In6AlAs6Sb (R3m) was studied in SOGGA, where its calculated bandgap equals 0.00 eV. Hg4MgS3Te2 (#160) was studied in PET-OMat-S (machine-learned potential), where its lowest optical-branch frequency at the BZ center (negative for an imaginary mode) equals 15.71 cm⁻¹. Within rVV10, CuF2 (Cmce) (on the lattice of AuF2) is found to have a D(E) averaged from about 0.2 eV below to about 0.2 eV above EF of 0.381 states/eV per atom, a near-EF spin polarization of -35.71 % and a largest atomic spin magnetic moment of 0.442 Bohr magnetons. Experimentally, CuF2 (P21/c) has an ordered moment of 0.75 μB (for Cu, at 1.9 K, by neutron diffraction, on a powder). Within HSE06+D3(BJ), AlSbSiS (P3m1) is found to have a calculated smallest valence-to-conduction band gap at the same k-point of 1.470 eV. Al4Cu2Nb3 (#12) was studied in DFT (r2SCAN), where its D(E) averaged from about 0.2 eV below to about 0.2 eV above EF equals 0.495 states/eV per atom. Within SevenNet-l3i5 (machine-learned potential), Sc5PSe4 (#87) is found to have an average volume per atom of 20.2 Å³ per atom. C4H8N2Se4 (C2/m) was studied in PBEsol+D3 (remark: doubtful: it includes the strain energy of another functional's geometry), where its E_form equals 0.07 eV/atom. face-centered cubic Ni (+0.75% strain applied along the [111] axis) was studied in vdW-DF-cx, where its magnetization M equals 0.62 μB/atom. As measured, unstrained Ni (Fm-3m) has a saturation moment per atom of 0.6043 μB. Ni2CoSe4 (#12) was studied in PBEsol+DMFT, where its largest screened d-shell local moment in the paramagnetic phase equals 0.241 Bohr magnetons, its maximum equal-time d-shell moment equals 1.431 Bohr magnetons and its mass enhancement m*/m equals 1.365. Within DFT (PBEsol), PtCo7 (#225) (+3% biaxial strain in (001), no Poisson relaxation) is found to have a magnetization M of 1.52 μB/atom. Within DFT (r2SCAN), Ni2Ir4W5Mo (#8) (biaxial ε∥ = -2.4%, (001) plane) (remark: doubtful) is found to have an E_strained − E_unstrained of 24.21 meV atom⁻¹. Within WC, AlY3Mg2 (#164) is found to have an E_form of -0.23 eV/atom. Al4NiCoIr2 (#99) was studied in DFT (r2SCAN), where its D(E) averaged from about 0.2 eV below to about 0.2 eV above EF equals 0.250 states/eV per atom, its near-EF spin polarization equals 22.10 %, its G_Hill equals 122.0 GPa, its Hill Young's modulus EH equals 306.1 GPa, its elastic stiffness c11 equals 358.3 GPa and its elastic stiffness c12 equals 137.1 GPa. CrIr3 (Pm-3m) was studied in WC, where its average volume per atom equals 13.6 Å³ per atom. Within PET-MAD-S 1.6 (machine-learned potential), Al3GaInP5 (#160) (biaxial ε∥ = +3.6%, (0001) plane) is found to have an E_strained − E_unstrained of 27.72 meV atom⁻¹ and a mean in-plane normal stress in the tension-positive convention of 5.475 GPa. Within LAK, Bi4Se3 (#166) is found to have an average volume per atom of 34.4 Å³ per atom. Experiment gives it a volume of 30.08 Å³/atom (diffraction). Ti5Ru4Al (P4/mmm) was studied in BLYP, where its D(E) averaged from about 0.2 eV below to about 0.2 eV above EF equals 0.532 states/eV per atom. Zn5Te2SSe2 (#1) (P1-type order, 67% pairs of dissimilar atoms) was studied in DFT (PBEsol), where its average volume per atom equals 23.7 Å³ per atom. RbLiPtF6 (P312) was studied in PBEsol+SOC, where its calculated bandgap equals 2.49 eV. Within PET-OMat-S (machine-learned potential), Rh7Cu5 (#156) is found to have an E_form of 0.06 eV/atom. Within AM05, BaRhBiO6 (P312) is found to have a largest atomic spin magnetic moment of 1.002 Bohr magnetons. Ag2Te3 (#166) was studied in HSE06+D3(BJ), where its average volume per atom equals 24.1 Å³ per atom. Sc2Si3Ge (#6) was studied in DFT (r2SCAN), where its average volume per atom equals 17.3 Å³ per atom. Within DFT (PBEsol), Al4CuIr5 (#123) is found to have an average volume per atom of 13.2 Å³ per atom.